Simulation summary

In experiments on Pd3In (I4/mmm), a = 4.1, c = 7.476 Å. At the r2SCAN level, TiAl3-type Pd3In (I4/mmm) shows an a-axis length of 4.126 angstrom, a length of lattice vector c of 7.548 angstrom, a calculated density of 11.22 g/cm3, a mean nearest-neighbor separation of 2.796 angstrom, a shortest Pd–neighbor distance in the first coordination shell of 2.796 angstrom and a longest Pd–neighbour distance in the first coordination sphere of 2.918 angstrom.